Computed values

[VASP (PBEsol)] calcium-doped Cu2O with a dopant concentration of 10^16 cm⁻³, annealed at 875 °C after growth at 875 °C, an anion share of 0.95 and a hydrogen partial pressure of 10^0 bar (remark: hydrogen from H2 or its compound with the anion, whichever gives it the lower chemical potential; in holes, at the solubility limit): log10 of the doping limit per cm³ = 20.61
[r2SCAN meta-GGA] tetragonal Fe2ThGeSi (I4mm): density = 8.66 g/cm³, cohesive energy = 5.25 eV/atom, states at Fermi level = 0.422 per eV per atom
[r2SCAN+rVV10] orthorhombic Al4As2Se3 (Imm2): formation energy = -0.81 eV/atom
[r2SCAN meta-GGA] tetragonal NbP (I41md): computed band gap = 0.00 eV; vs experimental value: band gap = 0 eV (a metal, no gap)
[r2SCAN meta-GGA] fcc Co, spin-restricted: density = 9.85 g/cm³, cohesive energy = 4.23 eV/atom, states at Fermi level = 1.856 per eV per atom; vs experimental value: Co (fcc, Fm-3m): density = 8.8 g/cm³ (298 K), cohesive energy = 440 kJ/mol (heat of atomization at 298 K)
[HSE06 hybrid DFT] tetragonal Zn3S2F2 (I-4m2): computed band gap = 3.69 eV
[r2SCAN meta-GGA] monoclinic OsPS (P21/c): bulk modulus = 192 GPa
[r2SCAN meta-GGA] BN: monolayer hexagonal BN with 1 O added, and 2 B and 1 N removed, structure 7796fd: energy from the start = -1.36 eV
[r2SCAN meta-GGA] tetragonal ZrBaN2 (P4/nmm): net magnetic moment = 0.00 μB/atom
[r2SCAN+rVV10] (100) orthorhombic Ir3Zr2ThSb3 surface (Imm2): semilocal ionisation energy = 4.18 eV, semilocal electron affinity = 2.73 eV
[HSE06 hybrid DFT] hydrogen-terminated (111) diamond surface: electron affinity = -1.52 eV
[G0W0@r2SCAN] YInF6 (P-6), start: r²SCAN: least direct gap by G0W0 from r2SCAN = 9.10 eV, excess of the least direct gap over the band gap by G0W0 from r2SCAN = 0.14 eV
[r2SCAN+rVV10] orthorhombic ScF3 (Pnma): net magnetic moment = 0.00 μB/atom
[r2SCAN+rVV10] (001) monoclinic BiSCl surface (P21/m): surface energy = 0.23 J/m2
[drift-diffusion with HSE06 capture coefficients and PBE+U band edges corrected to HSE06] Ca in 700 nm of Ga14In22N36, doped to 2.5e17 cm⁻³: open-circuit voltage = 0.899 V, solar efficiency = 6.17 %
[r2SCAN+rVV10] monoclinic In2ZnS4 (P21/m): density = 4.39 g/cm³, energy above competing phases = 12 meV/atom, cohesive energy = 3.58 eV/atom; vs experimental value: In2ZnS4 (layered hexagonal): density = 4.38 g/cm³